First-principles data

In the lab, VIr (P4/mmm) shows a volume of 14.00 Å³/atom (diffraction). tetragonal VIr was studied in TPSS, where its mean atomic volume equals 14 Å^3/atom.
Within DFT-PBEsol, FeN (I4/mmm) is found to have an electronic DOS in a window of about ±0.4 eV centered on the Fermi energy of 1.146 states/eV per atom and a largest local magnetic moment (spin contribution) of 1.989 μ_B.
Within DFT-PBEsol, AuCrO2 (Cmcm) (remark: doubtful) is found to have a directionally averaged hole effective mass (harmonic mean) of 1.435 m_e.
Within hybrid DFT (HSE06), Nb$_3$Fe$_2$Pd (P4/mmm) is found to have a net magnetic moment μ of 0.7 μB/atom.
Within DFT-PBEsol, ZrGe$_2$N$_4$ (R3m) (remark: doubtful) is found to have an average electronic part of the relative permittivity of 9.078, an isotropic average of the lattice thermal conductivity tensor at 300 K of 3.121 W/(m·K), a κ$_L$ perpendicular to c at 300 K of 3.209 W/(m·K), a lattice thermal conductivity in the c direction at 300 K of 2.943 W/(m·K), an average lattice thermal conductivity of the isotopically pure crystal at 300 K of 3.135 W/(m·K) and an orientationally averaged refractive index in the long-wavelength limit of 3.013.
InAl$_2$N$_3$ (Imm2) was studied in DFT (r2SCAN), where its maximum first-shell bond length around indium equals 2.172 Å.
Within PET-OMAD-S (machine-learned potential), ZnO (F$\bar{4}$3m) (uniaxially strained by +2.4% along [001], zero transverse strain) is found to have a ΔE vs. the undeformed cell of 3.554 meV per atom and a uniaxial stress (+ tensile, − compressive) of 3.988 GPa.
TaAu$_3$ (P6$_3$/mmc) was studied in hybrid DFT (HSE06), where its calculated band gap equals 0.0 eV.
TiSiO$_4$ (I$\bar{4}$) was studied in rSCAN, where its ΔH$_f$ equals -3.1 eV/atom.
Be$_3$Zn$_3$S$_4$Te$_2$ (P3m1) was studied in PET-OMat-S (machine-learned potential), where its B$_0$ equals 65 GPa.
AgCu2AsTe4 (I-42m) was studied in DFT-PBEsol, where its mean atomic volume equals 27 Å^3/atom.
SrMgZn$_3$ (I$\bar{4}$m2) was studied in PET-MAD-S 1.6 (machine-learned potential), where its B$_0$ equals 42 GPa.
LaPtSi (Fdd2) was studied in DFT (r2SCAN), where its electronic DOS in a window of about ±0.4 eV centered on the Fermi energy equals 0.614 states/eV per atom and its Γ-point frequency of the computational cell's topmost phonon branch equals 325.7 cm^-1.
Within DFT (r2SCAN), In$_4$SnS$_3$ (I4/mmm) is found to have a mean atomic volume of 24 Å^3/atom.
Within hybrid DFT (HSE06), ZnGa$_2$STe$_2$Se (P1) (-0.8% equibiaxial strain in (100)) is found to have a calculated smallest valence-to-conduction band gap at the same k-point of 1.888 eV.
V$_2$Al (Cmcm) (+2% equibiaxial strain in (010)) was studied in vdW-DF-cx, where its electronic DOS in a window of about ±0.2 eV centered on the Fermi energy equals 0.961 states/eV per atom.
Experiment gives unstrained LaNbO4 (fergusonite, C2/c) a refractive index of 2.187 (single crystal, greatest principal value). fergusonite LaNbO$_4$ (-1.2% equibiaxial strain in (001)) was studied in DFT (r2SCAN), where its lowest Γ-point phonon frequency excluding acoustic modes (imaginary reported as negative) equals 111.6 cm^-1, its average electronic part of the relative permittivity equals 4.473 and its orientationally averaged refractive index in the long-wavelength limit equals 2.115.
Within DFT-PBEsol, Ga$_7$P$_3$N$_3$Sb (R3m) is found to have a ΔH$_f$ of -0.1 eV/atom.
Within DFT-PBEsol, ZrCoBi (F$\bar{4}$3m) (uniaxial [110] strain of -1%) is found to have a ΔE vs. the undeformed cell of 0.992 meV per atom and a uniaxial stress (+ tensile, − compressive) of -1.649 GPa.
CsCl-type AuMg (+2.25% equibiaxial strain in (001)) was studied in hybrid DFT (HSE06), where its electronic DOS in a window of about ±0.2 eV centered on the Fermi energy equals 0.250 states/eV per atom and its mean carrier speed at the Fermi energy equals 15.35 10⁵ m/s.
TiTa$_3$Si$_2$ (Fmm2) (+1.5% equibiaxial strain in (001)) was studied in DFT (r2SCAN), where its maximum first-shell bond length around titanium equals 3.341 Å and its strain component in the direction normal to (001) equals -0.885 %.
AlIn3NP3 (Cm) was studied in DFT-PBEsol (remark: without LO-TO splitting), where its maximum zone-center phonon frequency (no LO-TO splitting) equals 651 cm^-1.
When CaWO4 (I41/a) is measured, the shear modulus is 37.18 GPa (tetragonal, 295 K, Hill average of measured adiabatic single-crystal elastic constants), the Young's modulus is 96 GPa, the C11 is 143 GPa (single crystal, 293 K), the C12 is 55.4 GPa (single crystal, 293 K), the C13 is 56.17 GPa (300 K, ultrasound velocities) and the C33 is 127 GPa (tetragonal, single crystal, 298 K). tetragonal CaWO$_4$ was studied in PET-OMAD-S (machine-learned potential), where its Voigt–Reuss–Hill shear modulus equals 27.65 GPa, its Young's modulus E in the Hill approximation equals 74.54 GPa, its elastic constant C$_{11}$ equals 142.2 GPa, its elastic constant C$_{12}$ equals 70.06 GPa, its elastic constant C$_{13}$ equals 47.19 GPa and its elastic constant C$_{33}$ equals 127.8 GPa.
FeNbF$_6$ (Fm$\bar{3}$m) (-1% equibiaxial strain in (001)) was studied in MVS, where its net magnetic moment μ equals 0.4 μB/atom.